[HSE06] Cu2CdGeTe2Se2 [C2]: calculated bandgap energy = 0.74 eV
[r2SCAN+U] FeMn2MoO6 [P1, triclinic]: largest atomic magnetic moment = 4.09 Bohr magnetons, μ_0M_s = 0.42 T, min(E_non-FM) − E_FM = -80 meV per magnetic atom; vs experiment: FeMn2MoO6 (R3): ordered moment = 4 μB (for Mn, 10 K, powder neutron diffraction)
[r2SCAN] F7YZr [P2_1, monoclinic]: mass per unit volume = 3.73 g/cm³, formation energy ΔE_cp relative to the most competing phases = 19 meV/atom, cohesive energy = 6.00 eV atom⁻¹
[r2SCAN] AlCsO2 (100) [Fd-3m, cubic]: E_surf = 1.19 J/m^2
[the RPA on formation and cohesion (on r2SCAN's orbitals)] antifluorite Na2Se: E_coh (RPA) = 2.77 eV atom⁻¹, formation energy in the random phase approximation = -1.31 eV atom⁻¹; vs experiment: cohesive energy = 2.72 eV per atom (heats of formation), formation enthalpy = -342 kJ/mol, or -1.18 eV/atom (298 K, thermochemical tables)
[HSE06] ilmenite FeO3Ti: calculated smallest direct band-gap energy E_g,dir = 2.44 eV, mass per unit volume = 4.80 g/cm³, formation energy ΔE_cp relative to the most competing phases = -4 meV/atom; vs experiment: density = 4.7 g/cm³ (ilmenite)
[HSE06] IrSbTe [P213]: net spin moment = 0.00 μB/atom
[r2SCAN+rVV10] GeInTe3 [R-3, rhombohedral]: volume = 31.8 Å3/atom